Calculated properties

rhombohedral Hf1 Mg1 N2 (R-3m) / GGA-PBEsol / calculated band-gap energy: 1.1 eV
triclinic Bi2 O48 Sr16 Ti11 Zr3 (P1) / r²SCANh / volume: 13 Å3/atom
orthorhombic Al1 Ga1 S3 (Pnma), (001) face / r²SCAN+rVV10 / surface energy per unit area: 0.3 J m-2
cubic Co1 Ga1 (P213) / GGA-PBEsol / D_calc: 8.95 g/cm^3 / E_compound − E_competing phases: 87 meV atom⁻¹ / density of states at the Fermi level: 0.91 per eV per atom
monoclinic Cu3 La4 O12 Rh1 (P21/c) / HSE / calculated E_g^SOC: 1.04 eV
Ce6SiO12 (R-3), (21-31) surface / r²SCAN / r2SCAN-calculated adsorption energy E_ads for H2O: -1.03 eV
tetragonal Ba3 Hf1 O9 Sn2 (P4/mmm), (100) face / r²SCAN / surface energy per unit area: 1.2 J m-2
orthorhombic Ba1 La2 O4 (Cmc21) / r²SCAN+rVV10 / D_calc: 6.40 g/cm^3 / cohesive energy per atom: 6.54 eV/atom
monoclinic Nd1 O8 Si1 Ta1 Th1 (C2) / r²SCAN / ΔE_f: -3.5 eV/atom
Sr-åkermanite (Sr2MgSi2O7) (P-421m) / G0W0 from r²SCAN / calculated G₀W₀ gap: 7.78 eV [lab value: optical gap 7.29 eV (powder, 10 K, host exciton peak in synchrotron VUV excitation spectrum)]
hexagonal Bi6 C14 Cs2 Pb1 (P-6) / r²SCAN+rVV10 / volume: 23 Å3/atom
columbite NiNb2O6, neutral oxygen vacancy defect, O-rich regime / r²SCAN+U / formation enthalpy: 5.9 eV
orthorhombic La3 Na1 O12 Rb6 Th2 (Pnnm) / r²SCAN / D_calc: 5.73 g/cm^3 / E_compound − E_competing phases: 12 meV atom⁻¹ / cohesive energy per atom: 5.42 eV/atom
CuCr2O6(OH)2 (P21/c), (021) surface / r²SCAN+U+rVV10 / surface energy per unit area: 0.3 J m-2
cubic ordered Ga0.5Al0.5F3 (Fm-3m) / r²SCAN / shear modulus of elasticity: 72 GPa / Young's modulus of elasticity: 183 GPa
cubic Cu3 Hf2 O12 Ta2 (Pn-3), (210) face / r²SCAN+U (remark: may be polar) / surface energy per unit area: 1.7 J m-2